First-principles data

Ga3Al2P3As2 (Cm)
functional: GGA-PBEsol
remark: doubtful: it includes the strain energy of another functional's geometry
ΔHf: -0.41 eV/atom

CoPd (P-6m2), (11-20) surface, 6.6 Å film
functional: GGA-PBE
magnetization M: 1.11 Bohr magnetons per atom

B6AsP2Sb3 (P31m)
functional: GGA-PBE
remark: doubtful
static dielectric constant ε0: 10.9

Mn2CoNi (110) (P4/mmm), 8.1 Å thick layer
functional: PW91
magnetization M: 2.11 Bohr magnetons per atom

AuNiSn, (001)-oriented slab, t ≈ 12 Å, outermost Sn atoms replaced with Sb
functional: LDA
calculated E_gap: 0.00 eV

PtPdTe2S2 (Pm), Cl atom occupying a Te lattice site (3-fold site), substituted fraction x = 1/8
functional: vdW-DF-cx
mean density of states in a window of roughly ±0.4 eV centred on EF: 0.354 states/eV per atom

FeCu (P4/mmm)
functional: GGA-PBEsol
magnetization M: 1.27 Bohr magnetons per atom
experiment: FeCu (alloy, Fm-3m): saturation moment per atom = 1.162 μB (0 K, saturation magnetization)

ordered InSe0.5S0.5 (P63mc), atomically thin sheet, 2-layer slab
functional: PBE+D3(BJ)
average nearest-neighbor distance: 2.598 angstrom
vertical height h between the lowest and highest atoms: 13.53 angstrom
mean spacing of neighbouring layers: 8.254 angstrom